Calculated properties

Compound; Symmetry; System; Functional; Result; expt.
ordered AgIn0.5Ga0.5Te2; I-4; at 8 GPa; GLLB-SC; calculated smallest direct gap 1.282 eV; AgIn0.5Ga0.5Te2 (alloy, I-42d): band gap = 1.12 eV (film, 295 K, optical absorption edge)
Si7C; P-4m2; +0.5% biaxial strain in the (001) plane; r²SCAN; volume 17.5 Å³/atom; -
hexagonal Sb2Te; P-3m1; +3% biaxial strain in the (0001) plane; LDA; volume 31.6 Å³/atom; -
AgZnPO4; I-4; -1.6% biaxial strain in the (001) plane; r2SCAN+D3(BJ); "energy relative to the unstrained cell 1.073 meV/atom; mean in-plane stress, positive in tension -0.751 GPa"; -